DFT results

[WC] Sn8PbSi [I-4, tetragonal], same cell size and shape as Sn8GeSi: calculated E_gap = 0.00 eV
[r²SCAN] SrRh2As2 [I4/mmm]: mean atomic volume = 19.9 Å3/atom
[HISS] stannite Cu2ZnGeTe4, -1.5% strain applied along the [110] axis: calculated E_gap = 0.69 eV
[LDA (VWN)] Y4ZnAl3 [P4/mmm, tetragonal]: calculated E_gap = 0.00 eV
[SevenNet-l3i5 (machine-learned potential)] LaSc4P4As [Imm2]: transverse acoustic velocity vT in polycrystalline form = 2.939 km s⁻¹, θD from the mean sound velocity = 355.8 K
[LDA] HfPt2Cu [P4/mmm, tetragonal]: mean atomic volume = 14.9 Å3/atom
[PBEsol] Ga4AlAsSb4 [R3m, rhombohedral]: formation energy from the elements = -0.14 eV atom⁻¹
[r²SCAN] AuLiCuPSe4 [I-4], +1.5% uniaxial strain along [001] (remark: without LO-TO splitting): maximum zone-center phonon frequency (no LO-TO splitting) = 384 cm-1
[r²SCAN] Co4Ti3Ni [Im-3m, cubic] (remark: without LO-TO splitting): maximum zone-center phonon frequency (no LO-TO splitting) = 327 cm-1
[r²SCAN] Ge3Si3C2 [Pmm2, orthorhombic], at 3 gigapascals: mean atomic volume = 15.5 Å3/atom
[PET-MAD-S 1.6 (machine-learned potential)] Al2PSb [Pmc2_1, orthorhombic], at 6 gigapascals: mean atomic volume = 22.8 Å3/atom
[HSE06] CuAgBi [P6_3mc, hexagonal]: calculated E_gap = 0.00 eV
[PBEsol] CaSc2Te3 [P-3m1, trigonal]: ρ(300 K) = 64.8 μΩ cm
[HSE06] KCd2BO3BrCl [R3]: formation energy from the elements = -1.75 eV atom⁻¹
[r²SCAN+SOC] Ba2Rh2Ga [R-3m, rhombohedral]: mean density of states in a window of roughly ±0.2 eV centred on EF = 0.564 states/eV per atom
[HLE16] MnAlPb [Pnma, orthorhombic]: maximum local spin moment = 4.042 μ_B
[PBEsol] α-PbO2 [Pbcn] (remark: without LO-TO splitting): maximum zone-center phonon frequency (no LO-TO splitting) = 597 cm-1; vs experimental value: PbO2 (P42/mnm): highest zone-centre phonon = 653 cm⁻¹ (Raman)
[PET-MAD-S 1.6 (machine-learned potential)] GaB2P3 [Imm2, orthorhombic]: formation energy from the elements = -0.36 eV atom⁻¹
[PET-OMAD-S (machine-learned potential)] C54 TiGe2 [Fddd], -1% uniaxial strain along [001]: lowest Γ-point phonon frequency excluding acoustic modes (imaginary reported as negative) = 105.1 cm-1
[r²SCAN] Ga2S2Te [I41md]: static dielectric constant = 8.4
[PBEsol] Rb2LaBiTe4 [P2/m, monoclinic], same cell size and shape as Cs2LaBiTe4: static dielectric constant = 23.4
[PBEsol] ZnTl2 [I4/mcm]: crystallographic density Dx = 11.00 g/cm^3, mean nearest-neighbour distance = 2.938 Å, unit-cell edge length a = 7.311 Å, unit-cell parameter c = 5.355 Å, ⟨d⟩ from the Tl site to its 15 NNs = 3.454 Å
[PET-OMat-S (machine-learned potential)] Ta5Fe [P4/mmm, tetragonal], ε_biax = +2.4% in the (100) plane: E_strain = 11.62 meV per atom, half-trace of the in-plane stress tensor (compression negative) = 4.430 GPa
[PET-OMat-S (machine-learned potential)] SnSi4Ge2C [Cm, monoclinic]: mean atomic volume = 19.5 Å3/atom
[PBEsol] HfTeH2 [I4mm, tetragonal]: static dielectric constant = 12.1
[PBEsol] TiRuAs [P-62m, hexagonal]: mean atomic volume = 14.6 Å3/atom
[LDA] chalcopyrite BeSiN2 [I-42d], +2% biaxial strain in the (110) plane: calculated smallest direct gap = 3.481 eV
[PBEsol] Li4OI2 [I4/mmm, tetragonal]: calculated smallest direct gap = 4.414 eV
[r²SCAN] MgAl2O4 spinel, +2.4% strain applied along the [111] axis: mean atomic volume = 9.6 Å3/atom; vs experimental value: unstrained MgAl2O4 (Fd-3m): volume = 9.42 Å³/atom (diffraction)
[HSE06] GaAl2N3 [P-3m1, trigonal], at 12 gigapascals: calculated smallest direct gap = 5.987 eV; vs experimental value: GaAl2N3 (alloy, P63mc): band gap = 4.87 eV (film, optical transmittance and reflectance)
[PET-OMAD-S (machine-learned potential)] TaWAu8 [Cmmm] (remark: without LO-TO splitting): maximum zone-center phonon frequency (no LO-TO splitting) = 171 cm-1
[HSE06] MgLi5 [P-62m, hexagonal], same cell size and shape as MgSn5: lowest Γ-point phonon frequency excluding acoustic modes (imaginary reported as negative) = 103.4 cm-1